Simulation summary

Compound	Symmetry	System	measured	Method	Remark	Result
Sn2P2Se6	P21/c	-	-	HSE06+D3	-	enthalpy of formation -0.3 eV per atom
D022 Al3Nb	I4/mmm, #139	-	-	BLYP	-	cell volume per atom 17 Å³ per atom
grossite (Al4CaO7)	-	-	-	r2SCANh	-	calculated band gap 5.7 eV
pyrite-type OsTe2	-	-	a = 6.382 Å (pyrite type)	revTPSS	-	lattice parameter a 6.394 Å
tetragonal Cu2O2Sr	I41/amd, #141	on the r2SCAN structure	band gap 3.3 eV (tetragonal, direct)	r2SCAN with spin-orbit coupling	-	calculated band gap 2.1 eV
orthorhombic GeLi2O3	Cmc21, #36	-	a = 9.634, b = 5.481, c = 4.843 Å (diffraction, on the paper's own axes)	r2SCAN+rVV10	-	lattice parameter a 9.548 Å; b 5.423 Å; c-axis lattice parameter 4.832 Å
Li3N	P6/mmm	-	formation enthalpy -164.8 kJ/mol, or -0.427 eV/atom (hexagonal, 298 K)	vdW-DF2	-	enthalpy of formation -0.6 eV per atom
D022 Al3Ti	-	-	-	r2SCAN+rVV10	-	E_coh 4.47 eV per atom
Cu3Au-type Cu3Pd	-	-	volume 12.56 Å³/atom (diffraction)	PBE+D3	-	cell volume per atom 12 Å³ per atom
pyrite-type RhSe2	Pa-3, #205	-	RhSe2 (phase not stated): optical gap 0.6 eV (300 K, direct)	optB86b-vdW	-	calculated band gap 0.0 eV
cubic F2Pb	Fm-3m, #225	-	volume 17.38 Å³/atom (diffraction)	r2SCAN, at 300 K with vibrations	-	cell volume per atom 18 Å³ per atom
orthorhombic GdPt	Pnma, #62	-	volume 22.25 Å³/atom (diffraction)	optB88-vdW	-	cell volume per atom 23 Å³ per atom
rutile-type F2Mn	-	-	-	DFT-LDA	-	ε(0) 9
GdFeO3	Pnma	on the r2SCAN structure	-	HSE06 hybrid DFT	on the structure from r²SCAN, of the electrons alone, at long wavelengths	optical refractive index 2.26; double refraction 0.0405
AuCu3-type LaPd3	-	-	volume 18.85 Å³/atom (diffraction)	RPBE	-	cell volume per atom 20 Å³ per atom
cotunnite (PbCl2)	Pnma	-	band gap 4.88 eV (orthorhombic, 298 K)	HSE06 hybrid DFT	-	calculated band gap 4.8 eV
ilmenite FeO3Ti	R-3, #148	-	a = 5.082, c = 14.027 Å (ilmenite)	r2SCAN meta-GGA	-	c-axis lattice parameter 13.747 Å
rhombohedral As2LiSn2	R-3m, #166	-	-	DFT (PBEsol)	-	lattice parameter a 3.986 Å; c-axis lattice parameter 24.855 Å
CaMn2O4 marokite	-	-	-	rev-vdW-DF2	in its own antiferromagnetic order	net magnetic moment μ 0.0 μB per atom
tetragonal Si2W	I4/mmm, #139	-	formation enthalpy -22.168 kcal/mol, or -0.32043 eV/atom (298 K)	DFT-LDA	-	enthalpy of formation -0.4 eV per atom
Li2BeF4	R-3	-	volume 10.82 Å³/atom (diffraction)	PET-MAD (a learned potential that was trained on r2SCAN), at its own relaxed structure and not DFT's	-	cell volume per atom 11 Å³ per atom
fluorite-type AuGa2	-	-	-	HSE06 hybrid DFT	-	G (polycrystalline average) 19.6 GPa; Young's modulus (isotropic average) 54.2 GPa; polycrystalline Poisson's ratio ν 0.380; C11 91.9 GPa; C12 66.8 GPa; C13 66.8 GPa
monoclinic TlGaSe2	C2/c	-	-	r2SCAN+rVV10, corrected for spin-orbit coupling	-	enthalpy of formation -0.6 eV per atom
UAs2	P4/nmm	-	-	AM05	in its own antiferromagnetic order	net magnetic moment μ 0.0 μB per atom
orthorhombic Dy4GaS9Sb	Aea2, #41	on the r2SCAN structure	band gap 2.58 eV (orthorhombic)	r2SCANh	4f levels left out	calculated minimum direct energy gap 3.23 eV
fcc Ca	Fm-3m, #225	-	a = 5.56 Å (α, fcc, 298 K)	revPBE+D3	-	lattice parameter a 5.438 Å
rhombohedral Fe3Y	R-3m, #166	-	-	DFT (PBEsol)	-	cell volume per atom 14 Å³ per atom
cubic AlS8V4	F-43m, #216	-	-	DFT (PBEsol)	-	enthalpy of formation -1.1 eV per atom
rhombohedral Sb2Te3	R-3m, #166	-	formation enthalpy -56.5 kJ/mol (rhombohedral, 298 K)	r2SCAN+rVV10, corrected for spin-orbit coupling	-	enthalpy of formation -0.1 eV per atom
cubic Rb2S	-	-	volume 37.31 Å³/atom (diffraction)	HSE06 hybrid DFT	-	cell volume per atom 39 Å³ per atom
D88 Si3Ti5	-	-	-	rVV10	-	spin moment per Ti atom 0.00 μB
B1 TeYb	-	-	zone-centre LO phonon 145 cm⁻¹ (IR)	RPBE	the same as its TO mode, since it is a metal in this method	zone-centre longitudinal optic mode frequency 99.8 cm^-1